* In₁₀SbP₃As₆ [P1, no. 1], applied [001]–[100] shear of +3%: PBEsol E_strained − E_unstrained 2.373 meV/atom, tangential stress 0.965 GPa
* Ti2NiAl3 [P63/mmc]: PBE unit cell dimension a 5.134 angstrom, unit-cell parameter c 7.843 angstrom
* 6H-SiC, relaxed from P63mc: LDA incompressibility 228 GPa [experiment: bulk modulus = 226 GPa (6H polytype, single crystal, 300 K, single-crystal XRD in diamond anvil cell)]
* intermetallic CoAg₃ [Pmm2, no. 25], ε_[100] = -3%, uniaxial: PBEsol cell volume per atom 15 Å³ per atom
* intermetallic LaMn₂Li₃ [P6/mmm, no. 191]: WC (remark: not the ground state) calculated band gap 0.0 eV
* InYSe₂Cl₂, 2D sheet: PBE ⟨d_NN⟩ 2.595 angstrom, thickness between the outermost atoms 3.217 angstrom, unit cell dimension a 7.617 angstrom, cell parameter along the b axis 7.778 angstrom, ⟨d_NN⟩ (Se site, 3-fold coordination) 2.749 angstrom
* Mn4SnN4 [P-43m], on the lattice of Cu4SnN4: PBE (remark: doubtful) DOS near E_F (about ±0.2 eV) 0.573 states/eV per atom, spin polarization P close to the Fermi level 49.39 %, max. atomic spin moment m_s 2.701 Bohr magnetons
* GeCSe4 [Cc]: PBE mean first-shell distance at the Se site 2.139 angstrom
* gold indium antimonide (Au₄InSb) [R3, no. 146]: PBEsol formation energy from the elements 0.0 eV atom⁻¹
* Sb8Se3Te [P3m1]: PBEsol cell volume per atom 28 Å³ per atom
* yttrium scandium gallium nitride (YScGaN₃) [P3m1, no. 156]: PET-MAD-S 1.6 (machine-learned potential) incompressibility 187 GPa
* tin lead oxide (SnPbO₂) [P4mm, no. 99], biaxial ε_∥ = -4.5%, (001) plane: PBE+D3(BJ) (remark: without LO-TO splitting) highest phonon wavenumber at q = 0 (without LO–TO splitting) 507 1/cm